First-principles data

With the RPA on the bulk modulus (on r²SCAN's orbitals), we obtain for Ti5Si3 (space group P63/mcm) a bulk modulus by the RPA of 141 GPa. In experiments on it, the bulk modulus is 140 GPa (single crystal, Hill average of elastic constants measured by resonance).

Calculations on Re₃OsN (space group P6₃mc) with the RPA on the bulk modulus (on r²SCAN's orbitals) yield a bulk modulus by the RPA of 392 GPa.

With the RPA on the bulk modulus (on r²SCAN's orbitals), we obtain for AgSnTe₂ (space group Pmmn) a bulk modulus by the RPA of 59 GPa.

With the RPA on the bulk modulus (on r²SCAN's orbitals), we obtain for Zr4TaNbN6 (space group Pm) a bulk modulus by the RPA of 288 GPa.

With the RPA on the bulk modulus (on r²SCAN's orbitals), we obtain for Th2GeTe (space group R-3m) a bulk modulus by the RPA of 83 GPa.

Calculations on ilmenite-type ZnGeO3 (space group R-3) with the RPA on the bulk modulus (on r²SCAN's orbitals) yield a bulk modulus by the RPA of 195 GPa.

With the RPA on the bulk modulus (on r²SCAN's orbitals), we obtain for Mo₂O₃ (dimolybdenum trioxide) (space group R3̄c) a bulk modulus by the RPA of 274 GPa.

Calculations on Ni₆Si₂B (space group P6̄2m) with the RPA on the bulk modulus (on r²SCAN's orbitals) yield a bulk modulus by the RPA of 202 GPa.

Calculations on MoTcP₂ (space group P6̄m2) with the RPA on the bulk modulus (on r²SCAN's orbitals) yield a bulk modulus by the RPA of 226 GPa.

With the RPA on the bulk modulus (on r²SCAN's orbitals), we obtain for Th₅Pt₄Cd (space group Pmmm) a bulk modulus by the RPA of 95 GPa.

With the RPA on the bulk modulus (on r²SCAN's orbitals), we obtain for NiRuCuZn3 (space group Amm2) a bulk modulus by the RPA of 150 GPa.

With the RPA on the bulk modulus (on r²SCAN's orbitals), we obtain for α-hexaboron monoxide a bulk modulus by the RPA of 231 GPa. When it is measured, the bulk modulus is 221 GPa (ceramic, 298 K, with <1% B2O3, extrapolated to zero porosity).

With the RPA on the bulk modulus (on r²SCAN's orbitals), we obtain for Zr5BN4 (space group I4/m) a bulk modulus by the RPA of 250 GPa.

Calculations on RhHgCd (space group Pmmm) with the RPA on the bulk modulus (on r²SCAN's orbitals) yield a bulk modulus by the RPA of 102 GPa.

With the RPA on the bulk modulus (on r²SCAN's orbitals), we obtain for TaIr12In3B2 (space group R3m) a bulk modulus by the RPA of 286 GPa.

With the RPA on the bulk modulus (on r²SCAN's orbitals), we obtain for Hf8C2N3 (space group C2/m) a bulk modulus by the RPA of 209 GPa.

Calculations on Ti3V2MoB12 (space group P6/mmm) with the RPA on the bulk modulus (on r²SCAN's orbitals) yield a bulk modulus by the RPA of 269 GPa.

Calculations on MgNi₄Zn₃ (space group I4/mmm) with the RPA on the bulk modulus (on r²SCAN's orbitals) yield a bulk modulus by the RPA of 130 GPa.

With the RPA on the bulk modulus (on r²SCAN's orbitals), we obtain for CdTh₅Te₄ (space group P4/mmm) a bulk modulus by the RPA of 88 GPa.

Calculations on Ti₃TaC₄ (space group P4/mmm) with the RPA on the bulk modulus (on r²SCAN's orbitals) yield a bulk modulus by the RPA of 280 GPa.

With the RPA on the bulk modulus (on r²SCAN's orbitals), we obtain for C15 CeOs₂ a bulk modulus by the RPA of 262 GPa.

With the RPA on the bulk modulus (on r²SCAN's orbitals), we obtain for Zr2WRe3 (space group P63/mmc) a bulk modulus by the RPA of 250 GPa.

With the RPA on the bulk modulus (on r²SCAN's orbitals), we obtain for NaCl-type lanthanum monoxide a bulk modulus by the RPA of 142 GPa.

With the RPA on the bulk modulus (on r²SCAN's orbitals), we obtain for ThZr3Pt4 (space group Cm) a bulk modulus by the RPA of 174 GPa.

Calculations on Tc₂ZnSi₃ (space group C2/c) with the RPA on the bulk modulus (on r²SCAN's orbitals) yield a bulk modulus by the RPA of 205 GPa.

Calculations on In3AlBi4 (space group P-43m) with the RPA on the bulk modulus (on r²SCAN's orbitals) yield a bulk modulus by the RPA of 42 GPa.

Calculations on Ti5Co2B12 (space group Immm) with the RPA on the bulk modulus (on r²SCAN's orbitals) yield a bulk modulus by the RPA of 257 GPa.

With the RPA on the bulk modulus (on r²SCAN's orbitals), we obtain for Ti₇Ru₅Os₄Sb₄ (space group R3m) a bulk modulus by the RPA of 226 GPa.

Calculations on BN (space group F-43m) with the RPA on the bulk modulus (on r²SCAN's orbitals) yield a bulk modulus by the RPA of 392 GPa. In the lab, BN (F-43m) shows a bulk modulus of 377 GPa (c-BN).

With the RPA on the bulk modulus (on r²SCAN's orbitals), we obtain for YAlB₄ (space group Cmmm) a bulk modulus by the RPA of 179 GPa.

With the RPA on the bulk modulus (on r²SCAN's orbitals), we obtain for TaNbOs8 (space group P4/m) a bulk modulus by the RPA of 360 GPa.

Calculations on CoAl₃ (space group C2/m) with the RPA on the bulk modulus (on r²SCAN's orbitals) yield a bulk modulus by the RPA of 113 GPa.